Simulation summary

According to MACE-MPA-0 (machine-learned potential), Pd2Ge (P6_3/mmc, no. 194) has an atomic volume of 15.4 Å³/atom.
At the AM05 level, rhombohedral BaTiO3 (R3m, no. 160) ((0001) biaxial strain, ε = +2%) shows an effective mass of electrons of 2.04 mₑ. In the lab, BaTiO3 (P4mm) shows an electron mass of 6.5 m_e (n-type).
At the PET-MAD-S 1.6 (machine-learned potential) level, WMoO6 (P4/nmm) (remark: without LO-TO splitting) shows a maximum zone-center phonon frequency (no LO-TO splitting) of 1023 1/cm.
At the PBE level, YCo6Ni6B6 (R-3m) shows a formation energy per atom of -0.38 eV atom⁻¹.
According to PBE, Hf3TaFe8 (P3m1) has a mean density of states in a window of roughly ±0.4 eV centred on EF of 0.988 states/eV per atom, a spin polarization ratio near the Fermi energy of -9.83 % and a max. atomic spin moment ms of 1.751 μ_B. Experiment gives Hf3TaFe8 (P63/mmc) an ordered moment of 1.02 μB (for Fe, 2 K, neutron powder diffraction).
At the rev-vdW-DF2 level, WCrO6 (Amm2, no. 38) shows a computed minimum direct energy gap of 1.682 eV.
At the LDA level, NbSSe (P63mc) shows an atomic volume of 19.6 Å³/atom.
According to SevenNet-l3i5 (machine-learned potential), Au3Ag5 (Pm, no. 6) (remark: without LO-TO splitting) has a maximum zone-center phonon frequency (no LO-TO splitting) of 149 1/cm.
According to RPBE, LiIn (Fd-3m, no. 227) has a mean density of states in a window of roughly ±0.2 eV centred on EF of 0.216 states/eV per atom and a mean Fermi velocity ⟨vF⟩ of 6.514 10⁵ m/s.
According to WC, β-LiAl (Fd-3m, no. 227) has a computed band gap of 0.00 eV. As measured, LiAl (Fd-3m) has a band gap of 0 eV (NaTl type, metallic, no gap).
According to HSE03, rutile TiO2 (P42/mnm) (-1.2% biaxial strain in the (001) plane) has a computed minimum direct energy gap of 3.116 eV. When unstrained TiO2 (rutile, P42/mnm) is measured, the smallest direct gap is 3.2 eV.
According to WC+SOC, ordered In0.5Ga0.5Te (P4/mmm, no. 123) has a mean density of states in a window of roughly ±0.2 eV centred on EF of 0.471 states/eV per atom.
According to r2SCAN, LuNi2Si2 (I4/mmm, no. 139) (remark: without LO-TO splitting) has a maximum zone-center phonon frequency (no LO-TO splitting) of 425 1/cm.
At the PBE+D3(BJ) level, NbMoS4 (P-6m2, no. 187) (P = 1.5 GPa) shows a mean density of states in a window of roughly ±0.2 eV centred on EF of 0.429 states/eV per atom.
According to optB86b-vdW, Li2OsFeN6 (R-3) (remark: doubtful: it includes the strain energy of another functional's geometry) has a formation energy per atom of 0.58 eV atom⁻¹.
According to LDA, ZrCoAs (F-43m) has an atomic volume of 15.6 Å³/atom.
At the r2SCAN level, Nb2Ti3N5 (I4/mmm) (+2% uniaxial strain along [100]) shows a lattice parameter c of 21.51 angstrom, a ρ_calc of 6.536 g/cc, a mean nearest-neighbour (NN) spacing of 2.130 angstrom, a shortest N–neighbor distance in the first coordination shell of 2.079 angstrom, a first-shell N bond distance (max.) of 2.177 angstrom and a mean lateral strain ε_lat of -0.529 %.
At the LAK level, Cd2TiSnO6 (R3) (-1% biaxial strain in the (0001) plane) shows an effective mass of electrons of 0.37 mₑ.
According to r2SCAN, MgTiO3 (Cm, no. 8) (remark: doubtful) has an effective mass of electrons of 3.38 mₑ.
At the PBEsol level, CrZrCN (P4/mmm, no. 123) shows a wavenumber of the lowest-lying optical phonon at the Brillouin zone centre (negative if imaginary) of 115.5 1/cm.
At the LAK level, L10 FePd shows an atomic volume of 14.6 Å³/atom.
According to PBE, YAl3N4 (P3m1, no. 156) (fixed InAl3N4 cell) has a computed minimum direct energy gap of 2.639 eV.
According to PBEsol, KF (Fm-3m) (at 10 GPa) has an atomic volume of 15.5 Å³/atom. In the lab, KF (Fm-3m) at ambient pressure shows a volume of 19.11 Å³/atom (diffraction).
According to CHGNet 0.3.0 (machine-learned potential), MnS (R-3m, no. 166) ((10-10) biaxial strain, ε = +3%) has an atomic volume of 17.8 Å³/atom. Experimentally, unstrained MnS (F-43m) has a volume of 21.95 Å³/atom (diffraction).